Calculated properties

compound; symmetry; system; method; remark; result; experiment
Ti3Si2GeN8; Cm; at 10 GPa; r2SCAN; -; calculated smallest direct gap 1.497 eV; -
silicon carbide; P4̄m2; -0.5% biaxial strain in the (001) plane; LDA; -; calculated band gap 0.00 eV; unstrained SiC (2H, P63mc): band gap = 3.33 eV (indirect)
MoNi₂Cu; I4/mmm; -; r2SCAN; -; volume 11.9 Å³/atom; -
KPbTa2O6; Fm-3m; -1% uniaxial strain along [110]; SevenNet-0 (machine-learned potential); -; volume 13.3 Å³/atom; -
yttrium phosphate; P6₂22; -; HSE06; -; energy of formation -3.07 eV/atom; -
Ta₂Si₅C₇; R3m; -; GFN1-xTB (tight binding); -; density of states within about 0.4 eV of the Fermi level 0.306 states/eV per atom; -
Pb₄GeS₂Se₃; R3̄m; -0.5% biaxial strain in the (11-20) plane; HSE06; -; volume 26.6 Å³/atom; -
HfSnPtS6; P-31c; -; sX-LDA; -; calculated band gap 1.72 eV; -
Li₂RhGa; F4̄3m; -; PBEsol; -; lowest optical phonon at the zone centre (negative if imaginary) 180.0 cm⁻¹; -
ordered PbZnSe₀.₅Te₁.₅; P3m1; -; HSE06; -; calculated smallest direct gap 1.227 eV; -
Ag₆SnSO₈; I4₁/amd; +2% biaxial strain in the (110) plane, other dimensions held; r2SCAN; -; "energy relative to the unstrained cell 4.223 meV/atom; mean in-plane stress, positive in tension 2.586 GPa"; -
Ag4InGa; Cmcm; -; HSE12s; -; volume 18.5 Å³/atom; -
CdZn3S2Se2; Pmm2; -; HSE06; -; elastic Debye temperature 277.4 K; -
ZrMoSi; Pnma; -0.75% biaxial strain in the (001) plane; r2SCAN; -; "lattice constant a 6.937 Å; lattice constant b 3.498 Å; lattice constant c 8.257 Å; density 7.136 g/cm³; mean distance to the nearest neighbour 2.588 Å; shortest distance from Zr to its first shell of neighbours 2.731 Å"; -
NbRuIr2; P4/mmm; -; PBEsol; -; volume 14.5 Å³/atom; -
Sc₂Mn₂Ga₂C; C2/m; at 5 GPa; PBEsol; -; volume 13.7 Å³/atom; -
Sr2NiPdSe4; C2/m; -; GW (G0W0 from r2SCAN); -; calculated smallest direct gap 0.484 eV; -
Nb₃In; P6₃/mmc; -; PBEsol; -; volume 18.3 Å³/atom; Nb3In (Pm-3n): volume = 18.64 Å³/atom (diffraction)
Ag5In2; Cccm; -; r2SCAN; -; "lattice constant a 7.006 Å; lattice constant b 12.71 Å; lattice constant c 6.035 Å; density 9.503 g/cm³; mean distance to the nearest neighbour 2.865 Å"; -
Rb₂CaH₄; I4/mmm; -; BEEF-vdW; -; volume 22.2 Å³/atom; volume = 21.57 Å³/atom (diffraction)
MgZn₂F₆; P3̄1m; -; CHGNet 0.3.0 (machine-learned potential); without LO-TO splitting; top optical phonon 458 cm-1; -
Hf₂ZnNi₃Al₂; P3m1; -; MACE-MPA-0 (machine-learned potential); -; bulk modulus 146 GPa; -
Sc₂In₃YSb₆; P3m1; -; WC; -; density of states within about 0.4 eV of the Fermi level 0.493 states/eV per atom; -
Sr₂WO₄; I4/mmm; -; r2SCAN; -; volume 14.2 Å³/atom; -
Pd2CdAuZn; Cmcm; -; PBEsol; -; volume 15.5 Å³/atom; -
NbVTi₂O₈; C222; -; PBEsol; -; calculated band gap 0.00 eV; -
Co₃Cu₃C₂; R32; -; PBEsol; -; energy of formation 0.26 eV/atom; -
InSnCu₂; P6̄m2; -; r2SCAN; -; density of states within about 0.4 eV of the Fermi level 0.324 states/eV per atom; -
Be₈Ta₃Ti; Fmmm; -; HSE06; -; volume 11.3 Å³/atom; -
CaRuPtSi₂; I4̄m2; -; PBEsol; -; energy of formation -0.91 eV/atom; -
Nb2PbO6; C2/c; -; r2SCAN; -; mean distance from the Pb site to its 4 nearest neighbours 2.383 Å; -
Ni5Cu2Au2; Immm; -2% biaxial strain in the (001) plane; PBEsol; -; net moment 0.19 μB/atom; -